First-principles data

GGA-PBE predicts that Li₂O (#225) ([001]–[110] shear strain: +0.75%) has a calculated band gap Eg of 4.96 eV. When unstrained Li2O (Fm-3m) is measured, the band gap is 8.0 eV.